Simulation summary

Sr3Pd4H12 (P-6m2) was studied in DFT (r2SCAN), where its cell volume per atom equals 11.9 Å³/atom.

Within DFT (r2SCAN), U2Ti (P6/mmm) is found to have a cell volume per atom of 18.1 Å³/atom.

Within DFT (r2SCAN), Ag7F4Pd (P3m1, No. 156) is found to have a cell volume per atom of 14.6 Å³/atom.

Within DFT (r2SCAN), INa2SbZn (P4/nmm, No. 129) is found to have a cell volume per atom of 27.8 Å³/atom.

Within HSEsol, BeWO4 (beryllium tungstate) (F-43m, No. 216) is found to have a cell volume per atom of 19.5 Å³/atom.

tetragonal WO3 (P4/ncc) was studied in r2SCAN+U, where its cell volume per atom equals 13.5 Å³/atom. When it is measured, the volume is 13.74 Å³/atom (diffraction).

Within DFT (r2SCAN), AsCaNZn2 (Cmcm, No. 63) is found to have a cell volume per atom of 16.5 Å³/atom.

Within r2SCAN+U+rVV10, Li3Ni3O7Ta (R3, No. 146) is found to have a cell volume per atom of 9.0 Å³/atom.

Ge2TeS (P21/c) was studied in r2SCAN+rVV10, where its cell volume per atom equals 25.2 Å³/atom.

AgAu11Cu10Pd2 (P4mm, No. 99) was studied in DFT (r2SCAN), where its cell volume per atom equals 14.8 Å³/atom.

Al12AsIO24Sr8 (P-43m, No. 215) was studied in DFT (r2SCAN), where its cell volume per atom equals 18.0 Å³/atom.

MgO2Rb2 (Ibam, No. 72) was studied in r2SCAN+rVV10, where its cell volume per atom equals 18.6 Å³/atom.

Ba4AgI3 (P2/c) was studied in r2SCAN+rVV10, where its cell volume per atom equals 42.2 Å³/atom.

Within r2SCAN+U+rVV10, Ba4Ti2O7(O2) (P4/mmm) is found to have a cell volume per atom of 15.0 Å³/atom.

Within hybrid DFT (HSE06), AuS2Tl (P4/mbm, No. 127) is found to have a cell volume per atom of 25.9 Å³/atom.

Within DFT (r2SCAN), F14Mg4Na2Ti (C2/m, No. 12) is found to have a cell volume per atom of 11.9 Å³/atom.